Calculated properties

formula & space group & case & expt. & functional & result \\
\hline
Sr4SnTe5 & I4/mmm & +0.75% uniaxial strain along [001] & - & DFT (PBEsol) & softest optical mode frequency at q = 0 (negative if unstable) -51.18 cm-1 \\
delafossite CuAlO2 & R-3m & +0.8% uniaxial strain along [11-20] & unstrained CuAlO2 (R-3m): electronic permittivity = 3.6 (single crystal, along c, refractive index from interference fringes) & r2SCAN meta-GGA & softest optical mode frequency at q = 0 (negative if unstable) 157.9 cm-1; average electronic part of the relative permittivity 5.232; n∞ (orientational average) 2.287 \\
MgPtPd2 & P4/mmm & under biaxial strain of +2% in the (001) plane & - & r2SCAN meta-GGA & softest optical mode frequency at q = 0 (negative if unstable) 115.0 cm-1 \\
Sc2HfTaO & P4/mmm & - & - & DFT (PBEsol) & softest optical mode frequency at q = 0 (negative if unstable) 106.3 cm-1 \\
CsNa2P & Pmmn & - & - & PET-OMAD-S (machine-learned potential) & softest optical mode frequency at q = 0 (negative if unstable) 41.49 cm-1 \\
B4P2BiSb & P-4m2 & - & - & AM05 & softest optical mode frequency at q = 0 (negative if unstable) 87.67 cm-1 \\
LaPt4Al3 & R-3m & under biaxial strain of +2.25% in the (11-20) plane & - & HSE06 hybrid DFT & softest optical mode frequency at q = 0 (negative if unstable) 61.38 cm-1 \\
BaSrSn2N4 & I-4 & - & - & DFT (PBEsol) & softest optical mode frequency at q = 0 (negative if unstable) 105.4 cm-1 \\
GeTiN2O & I4mm & - & - & AM05 & softest optical mode frequency at q = 0 (negative if unstable) 192.2 cm-1 \\
Ru2NiAl3 & P-3m1 & under biaxial strain of +3% in the (0001) plane & - & r2SCAN meta-GGA & softest optical mode frequency at q = 0 (negative if unstable) 173.4 cm-1 \\
ordered Zr0.5Ti0.5O2 & Pmc2_1 & - & - & DFT (PBEsol) & softest optical mode frequency at q = 0 (negative if unstable) 33.26 cm-1; Tr(κL)/3 at 300 K 3.128 W/mK; lattice thermal conductivity (κxx + κyy + κzz)/3 at 300 K with one isotope per element 3.133 W/mK \\
TaMoW2 & P2/m & - & - & DFT (PBEsol) & softest optical mode frequency at q = 0 (negative if unstable) 145.8 cm-1; λep 0.188; electron mean free path at 300 K 24.62 nm \\